First-principles data

Within r2SCAN+D4, Sb2SSeTe in R3m is found to have a formation energy of -0.19 eV per atom.

Within PBE, orthorhombic Al₄AsP₂Sb in Pmm2 (remark: without LO-TO splitting) is found to have a highest zone-center phonon of 391 cm⁻¹.

Within PET-OMAD-S (machine-learned potential), Hf3Si3N8 in R3 is found to have a lowest optical phonon at the zone centre (negative if imaginary) of 79.06 cm⁻¹.

rhombohedral Li₂O₆SbTa in R3̄ was studied in PBE, where its computed band gap equals 2.94 eV.

Within MACE-MPA-0 (machine-learned potential), monoclinic Ba₂O₉SrTi₃ in Pm is found to have a volume of 13.1 Å³ per atom.

trigonal C₃NbSi₂ in P3m1 ((112̄0) in-plane biaxial strain of -3.6%) was studied in r²SCAN, where its volume equals 11.1 Å³ per atom.

Within HSE06@PBE, an isolated sheet of ordered SnS₁.₂₅Se₀.₇₅ (strained +4.8% along both in-plane axes) (remark: doubtful) is found to have an electron affinity of 5.12 eV.

cubic Ni₃Pt in Pm3̄m (using the Ni₃Fe cell parameters) was studied in PBE, where its elastic constant C44 equals 177.3 GPa and its largest spin moment on one atom equals 0.658 μB.

antiperovskite tetracobalt nitride was studied in PBEsol, where its density of states within about 0.2 eV of the Fermi level equals 1.348 states/eV per atom, its spin polarisation near the Fermi level equals -78.79 % and its largest spin moment on one atom equals 1.899 μB. In experiments on Co4N (Pm-3m), the ordered moment is 1.48 μB (film, for Co, 300 K, XMCD).

tetragonal N₂SeTh₂ in I4/mmm (using the Th₂N₂Te cell parameters) was studied in mBJ, where its hole mass (harmonic mean over directions) equals 0.550 m_e.

Within PBEsol, rhombohedral Mg₄Se₄SnTe in R3m is found to have a hole mass (harmonic mean over directions) of 0.598 m_e.

monoclinic HfNZr in Pm was studied in AM05 (remark: doubtful: it includes the strain energy of another functional's geometry), where its formation energy equals -1.30 eV per atom.